ordered Si$_{0.5}$Ge$_{0.5}$ (space group Fmmm, No. 69), P = 2 GPa by r2SCAN (remark: without LO-TO splitting) => maximum zone-center phonon frequency (no LO-TO splitting) 512 cm-1; vs lab value: Si0.5Ge0.5 (diamond-type random alloy, Fd-3m): highest zone-centre phonon 490 cm⁻¹ (film, 300 K, Raman scattering)
Pd$_{3}$Te$_{2}$ (space group R32, No. 155) by HSE06 => E$_{f}$ -0.6 eV atom⁻¹
Cd4Te3Se (space group P-43m) by LDA => volume 31 Å³ per atom
Mn2As (space group P4/nmm), +3% uniaxial strain along [100], other dimensions held by PET-OMat-S (machine-learned potential) (remark: without LO-TO splitting) => maximum zone-center phonon frequency (no LO-TO splitting) 291 cm-1
ordered In$_{0.2}$Al$_{0.8}$P$_{0.6}$As$_{0.4}$ (space group Imm2, No. 44), under biaxial strain of -3.6% in the (001) plane, other dimensions fixed by PBEsol (remark: without LO-TO splitting) => maximum zone-center phonon frequency (no LO-TO splitting) 484 cm-1
CuSCO$_{3}$F$_{3}$ (space group R$\bar{3}$, No. 148) by SevenNet-0+D3(BJ) (machine-learned potential) => E$_{f}$ -1.2 eV atom⁻¹
In$_{2}$BiSbSe$_{4}$ (space group P2/m, No. 10), biaxial ε$_{∥}$ = +1.6%, (001) plane by LDA (remark: without LO-TO splitting) => maximum zone-center phonon frequency (no LO-TO splitting) 136 cm-1
MgLaCu$_{2}$Al (space group I$\bar{4}$m2, No. 119) by HSE06 => calculated band gap 0.0 eV
ScGe (space group Cmcm, No. 63), biaxial ε$_{∥}$ = +0.8%, (001) plane by LDA => average DOS within approximately ±0.2 eV of the Fermi level 0.493 states/eV per atom, mean carrier speed at the Fermi energy 4.506 10⁵ m/s, energy relative to the unstrained structure 1.390 meV/atom, half-trace of the in-plane stress tensor (compression negative) 1.673 GPa
CsLi$_{2}$TeBr (space group I4mm, No. 107), cell parameters taken from CsLi$_{2}$TeCl by PBEsol => mean distance to the closest neighbouring atom 2.879 Å, average nearest-neighbor distance at the 4-coordinate Br site 2.661 Å
K$_{3}$VO$_{4}$ (space group I$\bar{4}$2m, No. 121) by LDA+U => volume 19 Å³ per atom; vs lab value: volume 17.82 Å³/atom (diffraction)
Hf$_{4}$AgZn (space group P4/mmm, No. 123) by MACE-MPA-0 (machine-learned potential) => volume 20 Å³ per atom
SnSb$_{2}$Te$_{4}$ (space group R$\bar{3}$m, No. 166), biaxial ε$_{∥}$ = +2.4%, (0001) plane by HISS => calculated minimum vertical band gap 0.516 eV
AgAlSO$_{5}$ (space group C2/c, No. 15) by r2SCAN => volume 11 Å³ per atom
Ge4S3Se (space group I4/mmm) by PET-MAD-S 1.6 (machine-learned potential) => lowest optical phonon frequency at Γ (imaginary shown as negative) -150.2 cm-1
ordered C$_{2}$Ge$_{1.5}$Si$_{1.5}$ (space group Imm2, No. 44) by PBEsol => calculated band gap 0.0 eV
WMoRuPt (space group Ama2, No. 40) by rev-vdW-DF2 => average DOS within approximately ±0.2 eV of the Fermi level 0.706 states/eV per atom
LaCu$_{2}$AsP (space group I4mm, No. 107), cell parameters taken from LaRu$_{2}$AsP by HSE12s+SOC => calculated band gap 0.0 eV
Cs$_{2}$PbCl$_{2}$Br$_{2}$ (space group I4/mmm, No. 139) by r2SCAN (remark: without LO-TO splitting) => maximum zone-center phonon frequency (no LO-TO splitting) 136 cm-1
cubic perovskite KTaO$_{3}$, under +3.6% shear between [001] and [110] by HSEsol => calculated minimum vertical band gap 4.044 eV, energy relative to the unstrained structure 5.535 meV/atom, shear component of the stress tensor 3.968 GPa; vs lab value: unstrained KTaO3 (Pm-3m): smallest direct gap 4.35 eV (single crystal, spectroscopic ellipsometry)
Co2Cu2Al (space group I4/mmm) by PBEsol => lowest optical phonon frequency at Γ (imaginary shown as negative) 170.7 cm-1
ordered PbSe$_{0.8}$Te$_{0.2}$ (space group R$\bar{3}$m, No. 166), P = 2 GPa by PET-MAD-S 1.6 (machine-learned potential) => lowest optical phonon frequency at Γ (imaginary shown as negative) 31.44 cm-1
Sn$_{2}$ZnO$_{3}$ (space group C2/m, No. 12) by r2SCAN => E$_{f}$ -1.1 eV atom⁻¹
RbTlIn$_{2}$Cl$_{4}$ (space group P2/m, No. 10) by PBEsol => E$_{f}$ -1.1 eV atom⁻¹
PdAs$_{2}$ (space group Pnnm, No. 58) by PBEsol => speed of sound (longitudinal, polycrystalline) 4.916 km/s, isotropic aggregate V$_{S}$ 2.467 km/s, θ$_{D}$^el 311.6 K
LuHfTaO6 (space group P42nm) by PBEsol => C13 139.7 GPa, C33 442.4 GPa, C44 85.50 GPa, Poisson's ratio from the Hill-averaged bulk and shear moduli 0.304
BaLa$_{2}$SnO$_{6}$ (space group R3, No. 146), uniaxial strain ∥ [0001]: -3% by r2SCAN => lattice constant a 6.142 Å, lattice constant c 15.26 Å, density 6.295 g/cm3, mean distance to the closest neighbouring atom 2.201 Å, minimum first-shell coordination distance d$_{min}$ of O 2.088 Å, longest O–X distance (X = first-shell neighbor) 2.533 Å
Mn$_{2}$CoSn (space group F$\bar{4}$3m, No. 216), uniaxial strain ∥ [111]: -1.2% by PBEsol (remark: doubtful) => average DOS within approximately ±0.2 eV of the Fermi level 1.045 states/eV per atom, mean carrier speed at the Fermi energy 1.033 10⁵ m/s, spin polarization near the Fermi level 86.95 %, largest single-site spin moment (m$_{max}$) 2.934 Bohr magnetons, energy relative to the unstrained structure 1.389 meV/atom, uniaxial stress (tension positive) -3.159 GPa
BaAg$_{5}$ (space group F$\bar{4}$3m, No. 216) by BLYP (remark: without LO-TO splitting) => maximum zone-center phonon frequency (no LO-TO splitting) 171 cm-1
Ta2CrIr (space group P4/mmm), -3.6% biaxial strain in the (001) plane by HSE06 => calculated band gap 0.0 eV
Sc3In2Al2N7 (space group R-3m), -1% biaxial strain in the (0001) plane by PET-OMat-S (machine-learned potential) => lowest optical phonon frequency at Γ (imaginary shown as negative) 73.19 cm-1
Cd$_{3}$Ga$_{3}$Te$_{2}$SeI$_{3}$ (space group P31m, No. 157) by r2SCAN+D3(BJ) => calculated minimum vertical band gap 1.389 eV